Calculated properties

Formula	Symmetry	System	Method	Result	experiment
intermetallic RuIr<sub>5</sub>	Cmmm	+2% biaxial strain in the (001) plane	PBEsol+DMFT	largest persistent d-electron local moment in the paramagnet 0.123 μ_B; largest equal-time local magnetic moment of any d shell 1.578 μ_B; quasiparticle mass enhancement 1/Z 1.043	-
ordered Ti<sub>2</sub>Sn<sub>0.5</sub>Ge<sub>0.5</sub>AsTe<sub>2</sub>	I-42m	at 3 GPa	rVV10	frequency of the lowest Γ-point optical mode (negative values denote imaginary frequencies) 66.43 1/cm	-
silver oxide Ag<sub>2</sub>O<sub>3</sub>	Fdd2	+3% uniaxial strain along [001]	AM05	average volume per atom 12.7 Å³ per atom	unstrained Ag2O3 (Fdd2): volume = 12.36 Å³/atom (diffraction)
TiAuZn2	Fm-3m	-	MACE-MPA-0 (machine-learned potential)	polycrystalline longitudinal elastic wave velocity v<sub>l</sub> 4.414 km s⁻¹; S-wave velocity of the polycrystalline material 2.417 km s⁻¹; Debye temperature Θ<sub>D</sub> from the average sound velocity 322.5 K	-